Within DFT-r2SCAN, B3 calcium monotelluride is found to have a total magnetic moment per atom of 0.00 Bohr magnetons per atom. Ba2PdO3 (Immm) was studied in DFT-HSE06, where its theoretical smallest valence-to-conduction band separation at the same k-point equals 2.13 eV. Within DFT-r2SCAN, LaCo₄Zn (P6̄m2) is found to have a total magnetic moment per atom of 0.90 Bohr magnetons per atom. Within r²SCAN+rVV10, Ag₂HgI₄ (silver tetraiodomercurate(II)) (I4̄) is found to have a total magnetic moment per atom of 0.00 Bohr magnetons per atom. Within DFT-r2SCAN, OsSi₄As₃P (P1) is found to have a total magnetic moment per atom of 0.00 Bohr magnetons per atom. FeF₂ (ferrous fluoride) (C2/m) was studied in r²SCAN+U+rVV10, where its total magnetic moment per atom equals 0.44 Bohr magnetons per atom. Experiment gives FeF2 (amorphous) a saturation moment per atom of 1.3 μB (film, approximate; saturated at high field, below 21 K, magnetization). Within DFT-r2SCAN, LaMn6SiO12 (R-3) is found to have a total magnetic moment per atom of 0.05 Bohr magnetons per atom. MnS (manganese monosulfide) (P4₂/mnm) was studied in r²SCAN+rVV10, where its largest atomic magnetic moment equals 4.09 Bohr magnetons, its magnetization equals 0.00 T and its energetic preference for ferromagnetism over the lowest-lying alternative ordering equals -209 meV per magnetic atom. Measurements on MnS (Fm-3m) find an ordered moment of 4.54 μB (for Mn, at 4.2 K, by neutron diffraction). Within DD-r²SCANH, dry ice (carbon dioxide) is found to have a DD-r²SCANH direct–fundamental gap difference E_g,dir − E_g of 0.00 eV. Within DFT-r2SCAN, InVMoO₇ (R3m) is found to have a calculated density of 2.94 g/cm³, an energy relative to competing phases of 24 meV/atom and a cohesive energy (E_coh) of 5.43 eV atom⁻¹. BiIrSe₂S (Pnma) was studied in r²SCAN with spin-orbit coupling, where its VBM spin splitting (r2SCAN) equals 0.000 meV, its r2SCAN Rashba coefficient α_R at the valence band maximum equals 0.00 eV Å, its r2SCAN spin splitting at the conduction band minimum equals 0.000 meV, its r2SCAN Rashba coefficient α_R at the CBM equals 0.00 eV Å and its valley splitting energy at the top of the valence band with the r2SCAN meta-GGA equals 0.000 meV. LiCuNi2O4 (P-1) was studied in DFT-r2SCAN, where its formation enthalpy equals -1.24 eV atom⁻¹.